Computed values

We ran PBEsol on the (110) face of cubic Os-Rh-Al compound OsRhAl2 (Fm-3m) (8.4 Å film) and found that its E_vac − EF is 4.9 eV.
We ran r2SCAN on a neutral N vacancy (site 1 of 6) in HfZrN2 (Pm) (24-atom cell) and found that its near-Fermi-level density of states (DOS, window half-width ≈ 0.4 eV) is 0.311 states/eV per atom.
When the (101) face of tetragonal Y-Ti-Ga compound YTi2Ga4 (I4/mmm) (8.3 Å film) is calculated with LDA, the E_vac − EF is 4.6 eV.
When GaBNP (P3m1) is calculated with PBEsol, the calculated band gap Eg is 0.4 eV.
When tetragonal Ag-Pt compound AgPt (P4/mmm) is calculated with rSCAN, the near-Fermi-level density of states (DOS, window half-width ≈ 0.4 eV) is 0.601 states/eV per atom, the orientationally averaged unscreened plasma frequency is 6.954 eV, the bare in-plane plasma frequency ωp,ab is 7.782 eV, the c-axis Drude plasma frequency is 4.895 eV, the product of resistivity and electron mean free path, averaged over directions is 8.896 10⁻¹⁶ Ω m² and the (ρλ)_ab is 7.102 10⁻¹⁶ Ω m².
When Ni is calculated with PBE, the average volume per atom is 11 A^3/atom. In experiments on it, the volume is 10.94 Å³/atom (diffraction).
When monoclinic magnesium zinc cadmium oxide (Mg2Zn2CdO5) (Cm) is calculated with PBEsol, the conduction-band effective mass is 0.21 m0.
When Ba4ZrTiSn2O12 (I4/mmm) is calculated with PBEsol, the ΔHf is -2.8 eV per atom.
When the (10-10) face of wurtzite BP (8.3 Å film) is calculated with PBEsol, the surface energy σ is 1.7 J/m2.
When WSTe (R3m) is calculated with PBE+D3(BJ), the calculated band gap Eg is 0.5 eV.
We ran HSE06 on the (110) face of NaCl-type KH (7.9 Å film) and found that its calculated direct gap Eg,dir is 3.700 eV.
When the (11-20) surface of AlGaN2 (P3m1) (7.9 Å film) is calculated with PBE, the average nearest-neighbor distance ⟨dNN⟩ is 1.871 Å, the vertical distance between the film's topmost and bottommost nuclei is 6.463 Å and the shortest interatomic distance d_min is 1.802 Å.